Calculated properties

At the DFT (PBEsol) level, Hf2N6W3Zr (P-6) shows a density of states within about 0.4 eV of the Fermi energy of 0.120 states/eV per atom and a ΔH_mix relative to HfWN2 (P-6) and ZrWN2 (P-6) of 1.303 meV atom⁻¹.
At the DFT (r2SCAN) level, boron nitride (BN) (Fmm2) shows an electron band mass of 0.46 m0.
At the DFT (PBE) level, N2TaZr (P-6m2) shows a compression modulus of 286 GPa.
At the DFT (PBE) level, SnPbSi4Ge6 (Pm) shows a lattice parameter a of 5.848 Å, a b-axis length of 4.122 Å and a unit cell dimension c of 12.35 Å.
According to DFT (PBE), TaMo5 (Cmmm) has a density of states within about 0.2 eV of the Fermi energy of 0.539 states/eV per atom.
According to HSE06@PBE, the (001) surface plane of zinc tin trioxide (ZnSnO3) (C2/m) (17.6 Å film) has a calculated band gap Eg of 3.00 eV. In the lab, ZnSnO3 (phase not stated) shows a band gap of 3.5 eV (1e+20 carriers per cm³).
At the MACE-MPA-0 (machine-learned potential) level, a neutral Ge monovacancy (site 1 of 6) in GeSi (P3m1) (36-atom cell, Si-rich) shows a formation energy of 2.78 eV.
At the PET-MAD-S 1.6 (machine-learned potential) level, ZnCd2F2Br4 (I4/mmm) (remark: doubtful: the cell and its end members may not have kept one structure) shows a ΔH_mix relative to Cd3F2Br4 (I4/mmm) and Zn3F2Br4 (I4/mmm) of 17.45 meV atom⁻¹.
At the PBEsol0 level, a neutral Ti monovacancy in Ba4O10PtTi2 (Cmce) (34-atom cell) (remark: doubtful: the k-mesh, or the interpolation on it, may be too coarse) shows a calculated widest DOS gap near the Fermi level EF of 1.750 eV, a calculated occupied-unoccupied gap of 0.000 eV, a total spin magnetic moment of the cell of 2 Bohr magnetons and a largest single-site spin moment (m_max) of 0.867 Bohr magnetons.
At the DFT (LDA) level, an isolated sheet of S3SeW2 (Pmn2_1) (2 layers) (remark: doubtful) shows an ionization potential (IP) of 5.69 eV.
At the DFT (PBEsol) level, VCr3C4 (Pmmm) shows a density of states within about 0.4 eV of the Fermi energy of 0.893 states/eV per atom, a spin polarization near EF of 27.02 % and a largest single-site spin moment (m_max) of 0.858 Bohr magnetons.
At the DFT (PBE) level, molybdenum mononitride (MoN) (P6_3/mmc) shows a volume per atom of 10.1 Å^3/atom. Measurements on MoN (P63mc) find a volume of 10.01 Å³/atom (diffraction).
At the DFT (PBEsol) level, gamma′-Co3Nb shows a lattice parameter a of 3.585 Å.
According to vdW-DF2, the CNTi2 (11-20) surface (R-3m) (4.5 Å film) has a workfunction of 3.83 eV.
At the DFT (LDA) level, a neutral Co vacancy in CoNiSi4 (R-3m) (24-atom cell) shows a density of states within about 0.4 eV of the Fermi energy of 0.254 states/eV per atom.
At the DFT (PBE) level, a neutral Cu monovacancy (next to 1 As, 4 Cu and 4 Sb) in AsCu4Sb (P4mm) (24-atom cell) shows a density of states within about 0.4 eV of the Fermi energy of 0.340 states/eV per atom.
According to PBE+D3(BJ), an isolated sheet of 24H-cadmium(II) iodide (P3m1) (1 layer) has a direction-averaged hole mass mh (harmonic mean) of 0.747 m0.
According to DFT (PBEsol), a neutral Hg-on-Mg antisite in HgMgS2 (P3m1) (36-atom cell, from the pure elements) (remark: doubtful: it includes the strain energy of another functional's geometry) has a formation energy of 2.42 eV.
According to DFT (PBEsol), Au substituting for Zn in CdZnS2 (R3m) (1 in 7) (remark: doubtful: the moment doesn't fit the electron count, so bands are partly filled on this k-mesh) has a total spin magnetic moment of the cell of 0.822 Bohr magnetons and a largest single-site spin moment (m_max) of 0.198 Bohr magnetons.
According to DFT (LDA), the (0001) surface of ScInO3 (R-3) (14.2 Å film) has an ionization potential (IP) of 6.52 eV.
At the DFT (PBE) level, the (10-10) surface of RuCo (P-3m1) (6.9 Å film) shows a density of states within about 0.2 eV of the Fermi energy of 1.338 states/eV per atom, a spin polarization near EF of -26.54 % and a largest single-site spin moment (m_max) of 1.766 Bohr magnetons.
At the rev-vdW-DF2 level, As substituting for Se (site 2 of 2) in 3R-MoSe2 (R3m) (1 in 24) shows an energy of substitution of 1.36 eV.
According to RPBE, the (0001) surface plane of heazlewoodite (nickel subsulphide) (9.5 Å film) (remark: doubtful: it includes the strain energy of another functional's geometry) has a surface energy γ of 1.01 J/m².
At the DFT (PBE) level, a neutral Ge-on-Co antisite in CoGe4Ni (R-3m) (24-atom cell) shows a density of states within about 0.4 eV of the Fermi energy of 0.379 states/eV per atom.